Ti2NbVN4 [R3m], +3% biaxial strain in the (10-10) plane / MACE-MPA-0 (machine-learned potential) / volume 10 Å³/atom
Ba$_{2}$MnNiO$_{6}$ [P4/mmm], +1% uniaxial strain parallel to [110] / PET-OMat-S (machine-learned potential) / volume 13 Å³/atom
hexagonal close-packed nickel, ferromagnetic (11$\bar{2}$0) sheets with alternating magnetization / PBE / volume 11 Å³/atom [expt.: Ni (Fm-3m): volume 10.94 Å³/atom (diffraction)]
ScBAs2 [Amm2] / PBEsol / volume 17 Å³/atom
Fe$_{2}$Ni$_{5}$ [C2/m], biaxially strained by +3% in the (001) plane / PBEsol / volume 11 Å³/atom
gallium arsenide, biaxially strained by -2% in the (001) plane / GFN1-xTB (tight binding) / volume 24 Å³/atom [expt.: unstrained GaAs (F-43m): volume 22.59 Å³/atom (diffraction)]
Nb [Fm-3m] / PBE / volume 19 Å³/atom [expt.: Nb (Im-3m): volume 17.98 Å³/atom (diffraction)]
Zr$_{3}$HfO$_{8}$ [Pmm2] / PET-MAD-S 1.6 (machine-learned potential) / volume 11 Å³/atom
Nb$_{2}$CSi [R$\bar{3}$m] / SevenNet-0 (machine-learned potential) / volume 14 Å³/atom
YSc$_{2}$InN$_{4}$ [Pmmm], biaxially strained by +3% in the (100) plane / PBEsol / volume 13 Å³/atom
Ni2VSb [Fm-3m] / PBE / volume 14 Å³/atom
Tl$_{3}$BiF$_{6}$ [Fm$\bar{3}$m], at 1 GPa / SevenNet-0 (machine-learned potential) / volume 23 Å³/atom
PtAu [P4/mmm], biaxially strained by -1% in the (110) plane / PBEsol / volume 16 Å³/atom
YZn [R-3m] / PET-OMAD-S (machine-learned potential) / volume 24 Å³/atom [expt.: YZn (Pm-3m): volume 22.56 Å³/atom (diffraction)]
KNaGa$_{2}$Te$_{4}$ [I422], +2% uniaxial strain parallel to [110] / r²SCAN / volume 31 Å³/atom
sillimanite (Al$_{2}$SiO$_{5}$), biaxially strained by +0.8% in the (100) plane / rigid-ion Morse (force field) / volume 10 Å³/atom [expt.: unstrained Al2SiO5 (Pnma): volume 10.35 Å³/atom (diffraction)]